Within PET-OMat-S (machine-learned potential), MnFe3 [P4/mmm] is found to have a volume per atom of 11.2 Å3/atom.
Within PET-OMat-S (machine-learned potential), Hf2CoCuSn2 [P3m1, no. 156] is found to have a volume per atom of 18.5 Å3/atom.
FeNiO2 [Fd-3m, no. 227] was studied in DFT-PBE (remark: not the ground state), where its volume per atom equals 9.5 Å3/atom.
Within PET-OMat-S (machine-learned potential), CaMoO3 [Cmcm, no. 63] ((001) biaxial strain, ε = -1.5%) (remark: doubtful: it relaxed to a cell whose proportions differ from the given one's by over 8%) is found to have a volume per atom of 12.0 Å3/atom. In the lab, unstrained CaMoO3 (Pnma) shows a volume of 11.84 Å³/atom (diffraction).
HfZrN [Pm, no. 6] ((001) biaxial strain, ε = -0.75%) was studied in DFT-PBEsol, where its volume per atom equals 15.3 Å3/atom.
Within EAM (force field), Fe3Ni5Pt8 [Amm2, no. 38] is found to have a volume per atom of 12.7 Å3/atom.
Within DFT-PBEsol, Cd2HgH6 [Immm, no. 71] is found to have a volume per atom of 11.2 Å3/atom.
ScPb2TaO6 [Pmm2] (-2% uniaxial strain along [001]) was studied in DFT-PBE, where its volume per atom equals 14.0 Å3/atom.